rutile NbO2 was studied in r2SCAN meta-GGA, where its energy of formation equals -2.74 eV per atom. Measurements on it find a formation enthalpy of -797 kJ/mol (rutile type).

Within r2SCAN meta-GGA, Ag2HgSiS4 (I-42m, No. 121) (carriers: holes, per-atom: 0.05) is found to have a superconducting temperature with 0.05 holes per atom in r2SCAN of 1.5 K, a superconducting temperature by anisotropic theory with 0.05 holes per atom in r2SCAN of 1.6 K, an electron-phonon coupling λ with 0.05 holes per atom in r2SCAN of 0.63 and a logarithmic mean energy of the phonons that couple with 0.05 holes per atom in r2SCAN of 6.3 meV.

Within r2SCAN meta-GGA, Sc4PtGa3 (Im-3m) is found to have a width of the hyperbolic range of photon energy of 0.00 eV, a chroma C* of 4, a lightness L* of 74, a redness a* of 3, a yellowness b* of -3 and a least plasma energy over polarisations of 3.23 eV.

Within HSE06 hybrid DFT, MgGa2SnN4 (Pmn2_1, No. 31) (temperature: 300, grain: 20) is found to have a lattice thermal conductivity along c at 300 K by the Boltzmann equation in HSE06 of 67.06 W/(m K).

Within HSE06 hybrid DFT, half-Heusler TaFeSb (F-43m, No. 216) is found to have a calculated band gap of 1.59 eV. As measured, TaFeSb (F-43m) has a band gap of 0.53 eV (room-temperature FTIR reflectance).

Within HSE06, on the structure from r2SCAN+U, of the electrons alone, at long wavelengths, quadruple perovskite SrCu3Sn4O12 is found to have a refractive index in HSE06 of 2.068 and a birefringence in HSE06 of 0.000.

Sc2SBr2 (R-3m, No. 166) was studied in r2SCAN+D4, where its volume equals 22.8 Å³ per atom.

Within r2SCAN meta-GGA, KNd2NbO6 (P2_1/c, No. 14) is found to have a volume of 15.4 Å³ per atom.

the (10-11) V3GeC2 surface (P6_3/mmc, No. 194) was studied in r2SCAN meta-GGA, where its surface energy equals 1.79 J/m².

Pb2Bi2O2S3 (C2/m, No. 12) was studied in r2SCAN+rVV10, where its shear modulus equals 24 GPa and its Young's modulus equals 63 GPa.

Sc5SbSe5 (C2/m) was studied in the Boltzmann equation for a metal (on r2SCAN's electron-phonon coupling, with PBEsol's spin-orbit correction), where its mean free path of electrons at 300 K in r2SCAN, with any correction for spin-orbit coupling equals 6.8 nm, its phonon-limited resistivity at 300 K in r2SCAN, with any correction for spin-orbit coupling equals 35.82 μΩ cm, its resistivity at 300 K of a square wire 8 nm wide in r2SCAN, with any correction for spin-orbit coupling equals 46.6 μΩ cm, its Drude lifetime of the electrons at 300 K equals 12.5 fs, its ratio of the highest to the lowest resistivity by direction in r2SCAN, with any correction for spin-orbit coupling equals 1.38 and its phonon-limited resistivity at 300 K along the best direction in r2SCAN, with any correction for spin-orbit coupling equals 31.96 μΩ cm.

Y2ScN3 (P-3m1, No. 164) (bands: hse06, direction: fastest, kelvin: 300, field: 300, length: 50, mass: 0.38) was studied in ensemble Monte Carlo (on r2SCAN's valleys corrected by HSE06, with an input set by hand) (remark: with an input chosen by hand, with imaginary phonons left out, still rising where the simulation ends), where its maximum drift velocity of electrons equals 1.96 10⁷ cm/s.

AlTa2O6 (Cmmm) was studied in r2SCANh, where its static permittivity equals 28.0.

Within r2SCAN meta-GGA, the (105) Mn2Al surface (I4/mmm, No. 139) is found to have a surface energy of 1.75 J/m².

Ba3Lu2O6 (I4/mmm, No. 139) was studied in MPB, on r2SCAN with the gap of HSE06, where its shortest wavelength at which a waveguide's dispersion is anomalous equals 662 nm.

Al2GeS (I-42d, No. 122) was studied in derived from AMSET without the carriers' screening of phonons (r2SCAN's bands fitted to HSE06's, with spin-orbit coupling), and from the phonons' Boltzmann equation (r2SCAN+rVV10), where its peak figure of merit with holes at 600 K for the lattice scaled from 300 K equals 0.213.

Within HSE06 hybrid DFT, Lu2Zr2O7 (C2/m, No. 12) is found to have a calculated least direct gap of 5.94 eV.

NiTi2O2(PO4)2 (P21/c) (temperature: 300, grain: 20, mass of: Ni, mass: 26.0) was studied in Boltzmann equation in r2SCAN+U, with Ni's mass set to 26 (remark: without scattering by spins), where its lattice thermal conductivity along b at 300 K by the Boltzmann equation in r2SCAN+U, with one element's mass changed equals 6.09 W/(m K), its lattice thermal conductivity along c at 300 K by the Boltzmann equation in r2SCAN+U, with one element's mass changed equals 5.90 W/(m K) and its mean lattice thermal conductivity in grains of 20 nm at 300 K by the Boltzmann equation in r2SCAN+U, with one element's mass changed equals 3.05 W/(m K).

Within r2SCAN+U, with HSE06's ε∞, zircon-type GdVO4 is found to have a static permittivity of 11.3.

hcp Tm was studied in r2SCAN, with independent particles, where its film's extinction coefficient k at 365 nm equals 2.95 and its film's refractive index n at 365 nm equals 1.69.

Y3Ge4 (Cmcm, No. 63) was studied in r2SCAN, for the best-conducting or the mean polarisation (remark: above a zero of ε1 at 0.68 eV that is too damped to count), where its energy of the lowest plasmon for the best-conducting or the mean polarisation equals 15.61 eV.

chalcopyrite CuGaTe2 (I-42d, No. 122) (temperature: 300) was studied in Boltzmann equation in the hybrid HSE06, where its mean lattice thermal conductivity at 300 K by the Boltzmann equation in HSE06 equals 9.93 W/(m K), its lattice thermal conductivity in its worst direction at 300 K by the Boltzmann equation in HSE06 equals 9.78 W/(m K), its ratio of the best direction's lattice thermal conductivity to the worst's at 300 K by the Boltzmann equation in HSE06 equals 1.05, its mean width of the phonons, as a share of their frequency, at 300 K by the Boltzmann equation in HSE06 equals 1.06 % and its share of the lattice thermal conductivity that is tunnelling between modes at 300 K by the Boltzmann equation in HSE06 equals 1.30 %. Experiment gives it a thermal conductivity of 0.064 W/(cm K), or 6.4 W/(m K) (chalcopyrite).

BaAg4Se3 (Cmcm, No. 63) (temperature: 600, carriers: holes, doping: 19) was studied in strained cells' stresses (r2SCAN+rVV10), where its longitudinal modulus, as AMSET was given it equals 71 GPa.

Within r2SCAN meta-GGA, the (100) surface of LiSrCu (C2/m) is found to have a surface energy of 0.36 J/m².